DFT results

| Formula | Symmetry | System | Method | Remark | Result | expt. |
|---|---|---|---|---|---|---|
| SbAs3Te6 | P21/m, No. 11 | +1.2% biaxial strain in the (001) plane | HSE | - | largest Te–ligand distance in the first coordination shell 3.472 angstrom; ε⊥ (normal to the (001) plane) -1.787 % | - |
| ordered CdSe0.5Te0.5 | - | freestanding sheet | rev-vdW-DF2 | - | work function Φ 5.1 eV | - |
| Cs4Rb2SbP | P-6m2 | - | HSE | - | calculated electronic band gap 0.5 eV | - |
| Ta4WCrZr2C8 | P-1, No. 2 | -3% biaxial strain in the (001) plane | OFR2 | - | total magnetic moment per atom 0.1 Bohr magnetons per atom | - |
| Na2KCsTe2 | Pmma, No. 51 | - | r²SCAN | - | mass per unit volume 3.437 g/cm³; mean nearest-neighbor separation 3.335 angstrom | - |
| VHfSe2Te2 | P3m1, No. 156 | at 1.5 GPa | r²SCAN | - | total magnetic moment per atom 0.2 Bohr magnetons per atom | - |
| InGa2Ag3SeS5 | P1, No. 1 | - | r²SCAN | - | me* 0.15 m_e | - |
| hanawaltite (Hg7O3Cl2) | - | +1% biaxial strain in the (001) plane | r²SCAN | - | mean atomic volume 23 Å³/atom | unstrained Hg7O3Cl2 (Pbcm): volume = 22.09 Å³/atom (diffraction) |
| PbLaBiZrO6 | R3 | - | BLYP | - | ΔEf -2.5 eV per atom | - |
| Co3NbV2 | P4/mmm, No. 123 | - | r²SCAN | doubtful: it relaxed to a cell whose proportions differ from the given one's by over 8% | polycrystalline shear wave velocity 3.374 km s⁻¹; elastic Debye temperature θD 478.7 K | - |
| CuZr6Te2 | P-62m, No. 189 | - | r²SCAN+SOC | - | DOS within ~0.2 eV of EF 0.502 states/eV per atom | - |
| Ir7Zr4Ge6 | Im-3m, No. 229 | - | r²SCAN | - | mass per unit volume 12.97 g/cm³; mean nearest-neighbor separation 2.632 angstrom; a-axis length 8.191 angstrom; average first-shell bond length around the Ir site 2.555 angstrom | - |
| MnB4 | Immm | - | WC | - | DOS within ~0.2 eV of EF 0.151 states/eV per atom; spin polarization around the Fermi energy -15.71 %; maximum site-projected spin moment 0.564 μ_B | - |
| Hg2Cd2Te3S | P1, No. 1 | -3% uniaxial strain along [001], other dimensions held | WC | - | calculated electronic band gap 0.0 eV | - |
| CdTiWO6 | P-31c | - | PET-MAD-S 1.6 (machine-learned potential) | - | elastic stiffness c44 39.73 GPa; νH 0.323; speed of sound (longitudinal, polycrystalline) 5.514 km s⁻¹; polycrystalline shear wave velocity 2.818 km s⁻¹; elastic Debye temperature θD 409.8 K | - |
| Ga3Al3Hg2Fe | P-62m, No. 189 | - | r²SCAN | - | DOS within ~0.2 eV of EF 0.503 states/eV per atom; spin polarization around the Fermi energy -36.89 %; maximum site-projected spin moment 1.596 μ_B | - |
| PuPt5 | R3m | - | r²SCAN | - | DOS within ~0.4 eV of EF 0.955 states/eV per atom; maximum site-projected spin moment 4.496 μ_B | - |
| Ni2ZrHfSi4 | P4mm, No. 99 | at 6 GPa | r²SCAN+SOC | - | DOS within ~0.2 eV of EF 0.563 states/eV per atom | - |
| Pt3CuAu2La2 | Cm, No. 8 | -1.2% biaxial strain in the (001) plane | r²SCAN | - | mean atomic volume 20 Å³/atom | - |
| Y3La5Sb8 | R-3m, No. 166 | - | r²SCAN | - | mean atomic volume 33 Å³/atom | - |
| InAgNiMg | P-42m, No. 111 | - | SCAN+rVV10 | doubtful: it includes the strain energy of another functional's geometry | ΔEf -0.2 eV per atom | - |
| Co13Rh3 | Cmm2, No. 35 | +2% biaxial strain in the (010) plane | GGA-PBEsol | - | a-axis length 5.161 angstrom; b-axis length 7.949 angstrom; unit-cell parameter c 8.847 angstrom; mass per unit volume 9.834 g/cm³; mean nearest-neighbor separation 2.464 angstrom; shortest center-to-vertex distance in the Rh coordination polyhedron 2.479 angstrom | - |
| Fe5Ir4 | I4/mmm | +1.2% shear strain between [110] and [001] | r²SCAN | not the ground state | calculated electronic band gap 0.0 eV | - |
| TiNb3Co2Si4 | C2 | - | N12 | - | mean atomic volume 14 Å³/atom | - |